crystal & symmetry & system & experiment & functional & mean atomic volume [Å^3/atom] \\
\hline
In₄Ag₅Ni & C2/m, monoclinic & -1.2% (001) biaxial strain & - & r2SCAN & 20.3 \\
BaSe₂Mo₂O₁₁ & Cmc2₁, orthorhombic & +2.25% (010) biaxial strain & - & PET-MAD-S 1.6 (machine-learned potential) & 15.7 \\
SnHfO₄ & Pmn2₁, orthorhombic & uniaxial [001] strain of +2% & - & LDA & 12.2 \\
VTiCSi & P3̄m1, trigonal & uniaxial [0001] strain of -1.6% & - & HSE12s & 11.6 \\
TiGe₂ & P6₂22, hexagonal & - & TiGe2 (Fddd): volume = 15.97 Å³/atom (diffraction) & PBEsol & 15.5 \\
AuCr₃ & Pm3̄n, cubic & - & - & AM05 & 12.6 \\
Hf5RhCo4 & P4/mmm & - & - & MACE-MPA-0 (machine-learned potential) & 16.0 \\
Sn₄SSe₃ & C2/m, monoclinic & uniaxial [001] strain of -0.8% & - & MS0 & 26.3 \\
In₄SiS₄ & Cc, monoclinic & uniaxial [010] strain of +2% & - & PBEsol & 24.5 \\
Hg2SeTe & I212121 & - & - & Stillinger-Weber (force field) & 30.8 \\
CoTi₃Hf₃SeS & P6̄, hexagonal & +0.8% (0001) biaxial strain & - & PBEsol & 16.1 \\
SnZrHf₂S₈ & P1̄, triclinic & P1̄-type ordering & - & r2SCAN+D3(BJ) & 22.6 \\